{"compound": "CsSi4(SeH)3Se7", "space_group": "P1", "method": "r²SCAN+rVV10", "volume [Å³ per atom]": 28.5}
{"compound": "Mg6Hg4Cd", "space_group": "Ibam", "system": "pH: 7", "method": "a Pourbaix diagram (r²SCAN, with tabulated energies of ions and oxides)", "driving force to decompose in water at pH 7 and 0 V [eV per atom]": 2.17, "share of its atoms other than O and H that dissolve or leave as gas at pH 7 and 0 V [%]": 64, "volume of the solids with oxygen that it turns into at pH 7 and 0 V, over its own": 0.0}